Simulation summary

rock-salt zirconium nitride by RPBE -> elastic tensor component C44 114.1 GPa, isotropic Poisson ratio (VRH) 0.252, polycrystalline longitudinal sound velocity 7.764 km s⁻¹, S-wave velocity of the polycrystalline material 4.470 km s⁻¹, Debye temperature ΘD from the average sound velocity 639.8 K; vs experimental value: C44 138 GPa (rock salt), Poisson's ratio 0.22 (sound velocity), Debye temperature 515 K (calorimetric)
ZnSc2O4 in Fd-3m by DFT (r2SCAN) -> elastic tensor component C44 95.25 GPa, isotropic Poisson ratio (VRH) 0.291, polycrystalline longitudinal sound velocity 7.870 km s⁻¹, S-wave velocity of the polycrystalline material 4.274 km s⁻¹, Debye temperature ΘD from the average sound velocity 622.4 K
wurtzite indium phosphide by GFN1-xTB (tight binding) -> elastic tensor component C44 20.45 GPa
CdIn2SnO6 in P-6m2 by MACE-MPA-0 (machine-learned potential) -> elastic tensor component C44 34.32 GPa, isotropic Poisson ratio (VRH) 0.415
MoRu2Al in Fm-3m, on the lattice of NbRu2Al by DFT-PBE -> elastic tensor component C44 94.60 GPa, isotropic Poisson ratio (VRH) 0.346, polycrystalline longitudinal sound velocity 5.765 km s⁻¹, S-wave velocity of the polycrystalline material 2.797 km s⁻¹, Debye temperature ΘD from the average sound velocity 381.4 K
Ca2MoFeSi2 in P-4m2 by SevenNet-0 (machine-learned potential) -> elastic tensor component C44 30.75 GPa, isotropic Poisson ratio (VRH) 0.239, polycrystalline longitudinal sound velocity 4.522 km s⁻¹, S-wave velocity of the polycrystalline material 2.647 km s⁻¹, Debye temperature ΘD from the average sound velocity 318.8 K
TaTiCo6 in P-6m2 by MACE-MPA-0 (machine-learned potential) -> elastic tensor component C44 65.00 GPa
Mg2STe in P3m1 by PET-OMAD-S (machine-learned potential) -> elastic tensor component C44 8.97 GPa, isotropic Poisson ratio (VRH) 0.379, polycrystalline longitudinal sound velocity 4.271 km s⁻¹, S-wave velocity of the polycrystalline material 1.883 km s⁻¹, Debye temperature ΘD from the average sound velocity 209.7 K
In4NP3 in R3m by DFT-PBE -> elastic tensor component C44 27.27 GPa
RuBi2FeO6 in R3 by PET-OMat-S (machine-learned potential) -> elastic tensor component C44 36.33 GPa, isotropic Poisson ratio (VRH) 0.357, polycrystalline longitudinal sound velocity 4.190 km s⁻¹, S-wave velocity of the polycrystalline material 1.978 km s⁻¹, Debye temperature ΘD from the average sound velocity 280.1 K
SnSSe in P3m1, constrained to the GeSSe lattice by PET-MAD-S 1.6+D3(BJ) (machine-learned potential) -> elastic tensor component C44 13.55 GPa
CaSrHf2O6 in P4/mmm by MACE-MPA-0+D3(BJ) (machine-learned potential) -> elastic tensor component C44 64.51 GPa, isotropic Poisson ratio (VRH) 0.277, polycrystalline longitudinal sound velocity 6.484 km s⁻¹, S-wave velocity of the polycrystalline material 3.600 km s⁻¹, Debye temperature ΘD from the average sound velocity 497.8 K
Ba2LaSbO6 in R-3 by MACE-MPA-0 (machine-learned potential) -> elastic tensor component C44 48.53 GPa
fcc tin by DFT-PBEsol -> elastic tensor component C44 18.67 GPa
Ta2WN3 in R32 by SevenNet-l3i5 (machine-learned potential) -> elastic tensor component C44 126.3 GPa, isotropic Poisson ratio (VRH) 0.297, polycrystalline longitudinal sound velocity 5.710 km s⁻¹, S-wave velocity of the polycrystalline material 3.067 km s⁻¹, Debye temperature ΘD from the average sound velocity 465.8 K
W6ZnSiS6 in P-6 by PET-OMAD-S (machine-learned potential) -> elastic tensor component C44 12.08 GPa
RuIr3GeSi3 in R3 by MACE-MPA-0 (machine-learned potential) -> elastic tensor component C44 91.78 GPa, isotropic Poisson ratio (VRH) 0.346, polycrystalline longitudinal sound velocity 5.793 km s⁻¹, S-wave velocity of the polycrystalline material 2.811 km s⁻¹, Debye temperature ΘD from the average sound velocity 395.4 K
Ga3V3N8 in P-6 by SevenNet-0 (machine-learned potential) -> elastic tensor component C44 19.85 GPa
ScSe (scandium monoselenide) in Fm-3m, constrained to the ScS lattice by DFT-PBE -> elastic tensor component C44 23.73 GPa
Sb2S3 (antimony sulfide) in R-3m by SevenNet-l3i5+D3(BJ) (machine-learned potential) -> elastic tensor component C44 32.52 GPa
NbCd3 in Pm-3m by DFT-PBE -> elastic tensor component C44 61.95 GPa, isotropic Poisson ratio (VRH) 0.284, polycrystalline longitudinal sound velocity 4.222 km s⁻¹, S-wave velocity of the polycrystalline material 2.318 km s⁻¹, Debye temperature ΘD from the average sound velocity 283.2 K
W (tungsten) by DFT-PBE -> elastic tensor component C44 142.4 GPa, isotropic Poisson ratio (VRH) 0.290, polycrystalline longitudinal sound velocity 5.147 km s⁻¹, S-wave velocity of the polycrystalline material 2.801 km s⁻¹, Debye temperature ΘD from the average sound velocity 368.1 K; vs experimental value: C44 157 GPa (bcc, single crystal), Poisson's ratio 0.28 (bulk), longitudinal speed of sound 5200 m/s (typical value), transverse speed of sound 2890 m/s (298 K, annealed), Debye temperature 400 K (calorimetric, low-temperature limit)
Cs2ZrWCl6 in P-3m1 by PET-MAD-S 1.6 (machine-learned potential) -> elastic tensor component C44 17.70 GPa, isotropic Poisson ratio (VRH) 0.261, polycrystalline longitudinal sound velocity 3.022 km s⁻¹, S-wave velocity of the polycrystalline material 1.718 km s⁻¹, Debye temperature ΘD from the average sound velocity 188.5 K
HfTaC in R3m by SevenNet-0 (machine-learned potential) -> elastic tensor component C44 35.51 GPa, isotropic Poisson ratio (VRH) 0.371, polycrystalline longitudinal sound velocity 4.577 km s⁻¹, S-wave velocity of the polycrystalline material 2.074 km s⁻¹, Debye temperature ΘD from the average sound velocity 281.5 K
Al2InN3 in P-3m1 by PET-OMat-S (machine-learned potential) -> elastic tensor component C44 111.0 GPa, isotropic Poisson ratio (VRH) 0.233, polycrystalline longitudinal sound velocity 7.967 km s⁻¹, S-wave velocity of the polycrystalline material 4.702 km s⁻¹, Debye temperature ΘD from the average sound velocity 721.7 K
WPb2 in P6_222 by PET-OMAD-S (machine-learned potential) -> elastic tensor component C44 37.00 GPa, isotropic Poisson ratio (VRH) 0.343, polycrystalline longitudinal sound velocity 3.271 km s⁻¹, S-wave velocity of the polycrystalline material 1.600 km s⁻¹, Debye temperature ΘD from the average sound velocity 191.7 K
In2AlSb3 in I-4m2 by DFT-PBE (remark: doubtful) -> elastic tensor component C44 27.09 GPa, isotropic Poisson ratio (VRH) 0.277, empirical Vickers hardness estimate 3.116 GPa, polycrystalline longitudinal sound velocity 3.650 km s⁻¹, S-wave velocity of the polycrystalline material 2.027 km s⁻¹, Debye temperature ΘD from the average sound velocity 206.9 K
4H-germanium by vdW-DF-cx -> elastic tensor component C44 32.76 GPa
SrIn2SbP in P63mc by DFT-PBE -> elastic tensor component C44 23.15 GPa, isotropic Poisson ratio (VRH) 0.245, polycrystalline longitudinal sound velocity 3.777 km s⁻¹, S-wave velocity of the polycrystalline material 2.196 km s⁻¹, Debye temperature ΘD from the average sound velocity 230.8 K
Ti2NbMoAl12 in P4/mmm by PET-OMat-S (machine-learned potential) -> elastic tensor component C44 90.95 GPa, isotropic Poisson ratio (VRH) 0.207, polycrystalline longitudinal sound velocity 7.458 km s⁻¹, S-wave velocity of the polycrystalline material 4.534 km s⁻¹, Debye temperature ΘD from the average sound velocity 596.1 K
double perovskite Ba2CoWO6 by DFT-PBEsol -> elastic tensor component C44 85.71 GPa, maximum spin magnetic moment on a single atom 2.587 Bohr magnetons, isotropic Poisson ratio (VRH) 0.314, polycrystalline longitudinal sound velocity 5.440 km s⁻¹, S-wave velocity of the polycrystalline material 2.833 km s⁻¹, Debye temperature ΘD from the average sound velocity 402.4 K; vs experimental value: ordered moment 2 μB (cubic double perovskite, rock-salt ordered, powder, for Co, 2 K, neutron diffraction)
CoPdPt in I4mm by MACE-MPA-0 (machine-learned potential) -> elastic tensor component C44 112.4 GPa